We ran r²SCAN on YFe<sub>4</sub>Zn<sub>8</sub> intermetallic (I4/mmm, tetragonal) and found that its average volume per atom is 15 Å³ per atom.
In experiments on CrF2 (P21/c), the volume is 12.96 Å³/atom (diffraction). When CrF2 (P21/c) is calculated with r2SCAN+rVV10, the average volume per atom is 13 Å³ per atom.